LaIrGa3 (I4mm), on the lattice of LaNiGa3; HSE06; computed E_gap 0.0 eV
ordered Mg0.25Zn0.75O (I-42m), under uniaxial strain of +0.5% in the [100] direction; HSE06; computed E_gap 3.0 eV; vs expt.: Mg0.25Zn0.75O (alloy, wurtzite, P63mc): band gap 3.8 eV (film, 300 K, optical absorption)
Nb3HfCN3 (I4mm); r²SCAN+D3(BJ); computed E_gap 0.0 eV
KSr4 (R-3m); HSE06; computed E_gap 0.0 eV
Mg2Zn2STe3 (Pmm2); r²SCAN-L; computed E_gap 1.5 eV
Hf3N2 (C2/m); optB86b-vdW; computed E_gap 0.0 eV
CaO (P42/mnm); r²SCAN; computed E_gap 3.5 eV; vs expt.: CaO (Fm-3m): band gap 7.03 eV
CaZn7O8 (P3m1), (10-10) in-plane biaxial strain of +0.75%; r²SCAN; computed E_gap 1.5 eV